hybrid DFT (HSE06) gives LuSeCl in F-43m, cubic an atomic volume of 25 Å³/atom.
DFT-PBEsol predicts that MnCo3Ga2 in P2/m, monoclinic has a DOS within ~0.4 eV of EF of 0.651 states/eV per atom, a spin polarization near the Fermi level of 38.91 % and a highest spin magnetic moment among all atomic sites of 2.812 μB.
hybrid DFT (HSE06) gives Al5Sb3As2 in Cm (+2.25% biaxial strain in the (001) plane, other dimensions held) (remark: without LO-TO splitting) a highest Γ-point phonon frequency of 335 cm^-1.
DFT (r2SCAN) predicts that PtSi4C4Sn in P3m1 (+0.5% biaxial strain in the (11-20) plane) has a cell length a of 3.195 Å, a lattice parameter c of 14.57 Å, a density of 6.137 g/cm³, a mean nearest-neighbor separation of 1.938 Å, a shortest C–X distance (X in the first shell) of 1.841 Å and a longest C bond length in the first coordination shell of 1.955 Å.
DFT-PBEsol predicts that Ti4Co7Ni in P2/m, monoclinic (at 20 gigapascals) has an atomic volume of 11 Å³/atom.
LDA (VWN) gives RbBiTe2 in R-3m, rhombohedral an electron band mass of 0.13 mₑ.
MN12-SX gives lithium niobite (LiNbO2) (uniaxial strain ∥ [11-20]: +1%) a computed minimum direct band gap of 2.415 eV.
DFT (r2SCAN) predicts that AgZn2InSe4 in I-42m, tetragonal has a computed energy gap of 1.0 eV.
DFT-PBEsol gives alpha-germanium telluride in R3m, rhombohedral (strained +0.75% in shear between [0001] and [1-100]) a minimum optical phonon frequency ω_min at the Γ point (imaginary modes negative) of 73.39 cm^-1.
DFT (r2SCAN) gives MoSi2C3 in P3m1, trigonal a cell length a of 3.100 Å, a lattice parameter c of 8.059 Å, a density of 4.658 g/cm³ and a mean nearest-neighbor separation of 1.910 Å.
Measurements on unstrained NbIr (P4/mmm) find a volume of 15.67 Å³/atom (diffraction). hybrid DFT (HSE06) predicts that L10 NbIr (uniaxial strain ∥ [100]: -1.5%) has an atomic volume of 15 Å³/atom.
DFT (r2SCAN) gives Al3NP2 in P-4m2, tetragonal (uniaxial strain ∥ [001]: -1.5%) a cell length a of 3.644 Å, a lattice parameter c of 14.80 Å, a density of 2.652 g/cm³, a mean nearest-neighbor separation of 2.161 Å, a shortest N–X distance (X in the first shell) of 2.011 Å and a longest N bond length in the first coordination shell of 2.015 Å.
DFT (r2SCAN) predicts that BaSrAuSb in F-43m, cubic (remark: without LO-TO splitting) has a highest Γ-point phonon frequency of 104 cm^-1.
As measured, unstrained NiMn (Pm-3m) has a volume of 13.23 Å³/atom (diffraction). hybrid DFT (HSE06) gives B2 NiMn (uniaxial strain ∥ [110]: -0.8%) an atomic volume of 13 Å³/atom.
When unstrained Si3N4 (P63/m) is measured, the thermal conductivity is 69 W/(m K) (in the basal plane, 300 K). When unstrained Si3N4 (phase not stated) is measured, the thermal conductivity is 30 W/(m K) (ceramic, dense). When unstrained Si3N4 (β, P63/m) is measured, the thermal conductivity is 180 W/(m K) (along c, from thermal diffusivity). DFT (r2SCAN) gives γ-Si3N4 in Fd-3m (+2.4% uniaxial strain along [001]) a minimum optical phonon frequency ω_min at the Γ point (imaginary modes negative) of 303.7 cm^-1, a direction-averaged lattice contribution to the thermal conductivity at room temperature of 100.4 W/(m·K), a 300 K lattice thermal conductivity (LTC) transverse to the c axis of 103.3 W/(m·K), a lattice thermal conductivity κL along c at room temperature of 94.55 W/(m·K) and an orientation-averaged phonon thermal conductivity at room temperature for isotopically pure material of 102.9 W/(m·K).
hybrid DFT (HSE06) gives Ca2Os2Ge2C in C2/m a ΔEf of -0.4 eV atom⁻¹.